DFT results

Al₃PSb₂ (space group Imm2, no. 44)
functional: PET-OMat-S (machine-learned potential)
direction-averaged lattice contribution to the thermal conductivity at 300 K: 29.48 W/(m K)
isotropic average of the lattice thermal conductivity tensor at 300 K in the absence of isotopic disorder: 30.16 W/(m K)

wurtzite boron monophosphide, under uniaxial strain of +1.6% in the [112̄0] direction
functional: r²SCAN
remark: without LO-TO splitting
top zone-centre optical mode: 811 cm⁻¹
experiment: unstrained BP (zinc blende, F-43m): highest zone-centre phonon 794 cm⁻¹ (300 K, Raman scattering)

ZrRuCoP₂ (space group I4̄m2, no. 119)
functional: PBEsol+DMFT
maximum long-time d-shell magnetic moment in the paramagnetic phase: 0.134 μB
highest instantaneous on-site magnetic moment of the d electrons: 1.418 μB
effective mass enhancement: 1.171

Ta3Zr5 (space group P4/mmm)
functional: AM05
cell volume per atom: 20.2 Å^3/atom

Zr₃Rh (space group Pm3̄n, no. 223)
functional: AM05
computed band gap Eg: 0.00 eV
experiment: Zr3Rh (phase not stated): band gap 0 eV (a metal, no gap)

Ba₂AgCuAs₂ (space group P6̄m2, no. 187)
functional: HSE06
remark: without LO-TO splitting
top zone-centre optical mode: 182 cm⁻¹

Hg₂Zn₃S₂Se₃ (space group R3m, no. 160), in the Cd₂Zn₃S₂Se₃ lattice
functional: r2SCAN50
computed band gap Eg: 3.32 eV

Lu2InSn3O6 (space group C2/m)
functional: PBEsol
compression modulus: 114 GPa

elemental rhodium (Rh) (space group P6₃/mmc, no. 194)
functional: TM
remark: doubtful
average DOS within approximately ±0.2 eV of the Fermi level: 1.486 states/eV per atom

3R-silver gallate
functional: LDA
remark: without LO-TO splitting
top zone-centre optical mode: 679 cm⁻¹
experiment: highest zone-centre phonon 674 cm⁻¹ (3-layer polytype, powder, Raman)

Ga2AlBN4 (space group R3m)
functional: r2SCAN+SOC
average electron effective mass: 0.27 m_e

HfTiCu (space group P4/nmm, no. 129)
functional: r²SCAN
intrinsic resistivity at 300 K: 33.6 μΩ cm